Simulation summary

* wolframite-type NiMoO4 (P2/c), Zn substitutional on Ni, 1 of 4 replaced: r2SCAN0 (remark: not the ground state) theoretical largest gap near EF 4.246 eV, theoretical occupied-unoccupied gap 4.246 eV, net magnetic moment of the simulation cell (spin only) 6 Bohr magnetons, maximum spin magnetic moment on a single atom 1.775 Bohr magnetons; vs experiment: undoped NiMoO4 (P2/c): band gap 1.7 eV (polycrystal, 295 K, optical reflectance edge)
* orthorhombic InGa3P3Sb (Pmm2), neutral Sb antisite on the In site, 32-site supercell: LDA theoretical largest gap near EF 0.201 eV, theoretical occupied-unoccupied gap 0.201 eV
* tetragonal BeAl2SiN4 (I-42m), Hg substitutional on Al, 1 of 16 replaced: DSH theoretical largest gap near EF 3.195 eV, net magnetic moment of the simulation cell (spin only) 1 Bohr magnetons, maximum spin magnetic moment on a single atom 0.146 Bohr magnetons
* O1-NiO2 (P-3m1), Be substitutional on O, 1 of 18 replaced: r2SCAN+D3(BJ) theoretical largest gap near EF 0.919 eV, theoretical occupied-unoccupied gap 0.919 eV
* trigonal Pb5Ge3O11 (P3): PBEsol theoretical largest gap near EF 2.432 eV, theoretical occupied-unoccupied gap 2.432 eV; vs experiment: band gap 3.2 eV (single crystal, approximate)
* n = 3 Ruddlesden–Popper Sr4Ti3O10: DD-r2SCANH theoretical largest gap near EF 3.892 eV, theoretical occupied-unoccupied gap 3.892 eV; vs experiment: Sr4Ti3O10 (I4/mmm): band gap 3.39 eV (film, 49.3 nm, in the basal plane, ellipsometry and reflectivity)
* wolframite-type ZnMoO4, Mg substitutional on Mo, 1 of 4 replaced: SOGGA11 theoretical largest gap near EF 2.204 eV, theoretical occupied-unoccupied gap 0.000 eV; vs experiment: undoped ZnMoO4 (wolframite, P2/c): band gap 3.22 eV
* ilmenite-type MgSiO3, W substitutional on Si, 1 of 8 replaced: HSE06 theoretical largest gap near EF 3.332 eV, theoretical occupied-unoccupied gap 1.757 eV, net magnetic moment of the simulation cell (spin only) 2 Bohr magnetons, maximum spin magnetic moment on a single atom 1.545 Bohr magnetons; vs experiment: undoped MgSiO3 (enstatite, Pbca): band gap 8.8 eV (300 K, normal-incidence specular reflectance)
* cubic BaIn2O4 (Fd-3m), neutral vacant Ba site, 28-site supercell: TASK theoretical largest gap near EF 2.591 eV, theoretical occupied-unoccupied gap 0.362 eV; vs experiment: undoped BaIn2O4 (monoclinic, P21/c): band gap 2.8 eV (powder, diffuse reflectance)
* 2H-ScCuO2, Lu substitutional on Sc, 12.5% Lu doping: PBEsol theoretical largest gap near EF 2.321 eV, theoretical occupied-unoccupied gap 2.321 eV; vs experiment: undoped ScCuO2 (phase not stated): optical gap 3.3 eV
* orthorhombic Cd3SeTe2 (C222): HSE06 theoretical largest gap near EF 1.383 eV, theoretical occupied-unoccupied gap 1.383 eV
* rhombohedral KInCl3 (R-3): OFR2 theoretical largest gap near EF 2.378 eV, theoretical occupied-unoccupied gap 2.378 eV
* monoclinic Na5NpO6 (C2/m): r2SCAN theoretical largest gap near EF 1.471 eV, theoretical occupied-unoccupied gap 1.471 eV
* triclinic Cu4Zn2Sn2TeS5Se2 (P1), short dopant–dopant distance: HISS theoretical largest gap near EF 1.454 eV, theoretical occupied-unoccupied gap 1.454 eV
* Sr2AsCl (R-3m), neutral As interstitial, 28-atom cell: r2SCANh theoretical largest gap near EF 1.608 eV, theoretical occupied-unoccupied gap 0.000 eV, net magnetic moment of the simulation cell (spin only) 1 Bohr magnetons, maximum spin magnetic moment on a single atom 0.209 Bohr magnetons
* BaO8Cl2 (Fddd), neutral Ba vacancy, 44-atom cell: PBEsol theoretical largest gap near EF 5.809 eV, theoretical occupied-unoccupied gap 0.000 eV